ordered WSe0.25S1.75 [Cm, monoclinic] by optB88-vdW (remark: doubtful) → average electron effective mass 0.55 mₑ
CuSn3 [C2/m, monoclinic], P = 6 GPa by LDA → N(E) within ~0.2 eV of E_F 0.422 states/eV per atom
MgSnO2 [Pm, monoclinic], P = 2.5 GPa by HSE06@PBE → computed bandgap energy 1.93 eV
ordered WS1.25Se0.75 [P3m1, trigonal], -1% biaxial strain parallel to (0001) by MACE-MPA-0+D3(BJ) (machine-learned potential) → elastic strain energy 2.924 meV atom⁻¹, mean in-plane normal stress in the tension-positive convention -2.635 GPa
fluorite-type PtSn2 by PBE (remark: doubtful) → average Fermi velocity 8.875 10⁵ m/s
Tm2NiAl12 [P4/nbm, tetragonal] by PBE → cell volume per atom 18.5 Å³/atom
A15 Nb3Pt [Pm-3n, cubic], uniaxial strain ε = +1% along [110] by PET-OMat-S (machine-learned potential) → cell volume per atom 17.6 Å³/atom; vs experiment: unstrained Nb3Pt (Pm-3n): volume 17.16 Å³/atom (diffraction)
β-FeB [Pnma, orthorhombic], +1% biaxial strain parallel to (001) by PET-OMat-S (machine-learned potential) → elastic strain energy 2.176 meV atom⁻¹, mean in-plane normal stress in the tension-positive convention 4.331 GPa
HfAg [P4/nmm, tetragonal] by LDA → cell volume per atom 18.2 Å³/atom
Cs2Pb2Cl3Br3 [Pmmm], +2.4% uniaxial strain along [010] by SevenNet-0 (machine-learned potential) → elastic strain energy 2.795 meV atom⁻¹, σ (uniaxial, tension positive) 0.894 GPa
WAs2O7 [P2_1/c, monoclinic], +1.6% biaxial strain parallel to (010) by HSE06@PBE → computed bandgap energy 4.10 eV
W3MoS4Se4 [Cm, monoclinic], -1.6% biaxial strain parallel to (100) by GFN1-xTB (tight binding) → cell volume per atom 17.5 Å³/atom
Mo3ReS4Se4 [P3m1, trigonal], +2% biaxial strain parallel to (0001) by GFN1-xTB (tight binding) (remark: doubtful: it relaxed to a cell whose proportions differ from the given one's by over 8%) → cell volume per atom 19.4 Å³/atom
AgAl3 [P4/mmm, tetragonal], with the lattice vectors of CuAl3 by r2SCAN → N(E) within ~0.2 eV of E_F 0.293 states/eV per atom, average Fermi velocity 11.21 10⁵ m/s
nickeline (NiAs) [P63/mmc] by AM05 (remark: without LO-TO splitting) → highest optical phonon frequency at Γ 318 cm-1
ordered Mg0.5Zn0.5F2 [Cmmm, orthorhombic] by r2SCAN → average electron effective mass 0.51 mₑ
MnCuCd2 [P4/mmm], +2.4% biaxial strain in the (001) plane by PBE → lattice parameter a 3.170 Å, c-axis length 6.888 Å, density ρ 8.237 g cm⁻³, mean distance to the closest neighbouring atom 2.800 Å, shortest bond length from Mn to its first coordination sphere 2.882 Å, distance from Mn to its farthest first-shell neighbor 3.170 Å
Na3PO4 [I-42m] by PBE → average electron effective mass 0.50 mₑ
GaAlAs2 [Cm], -1% biaxial strain in the (001) plane by PET-OMat-S (machine-learned potential) → cell volume per atom 23.4 Å³/atom
PbCdF4 [P4/mmm] by LDA (remark: doubtful) → lowest zone-centre optic mode frequency (negative when imaginary) 86.03 cm-1
PbAs2O6 [P-31m, trigonal] by PBE (remark: doubtful: it includes the strain energy of another functional's geometry) → formation enthalpy -1.21 eV atom⁻¹
HfZrGe2O8 [Cm, monoclinic], with the lattice vectors of HfZrTi2O8 by r2SCAN (remark: without LO-TO splitting) → highest optical phonon frequency at Γ 818 cm-1
KLaHfNbO6 [F-43m, cubic], P = 2.5 GPa by optB88-vdW → computed bandgap energy 0.00 eV
AgPd2FeO4 [C2/m], -3% biaxial strain in the (001) plane by PBEsol → total magnetic moment per atom 0.24 μB/atom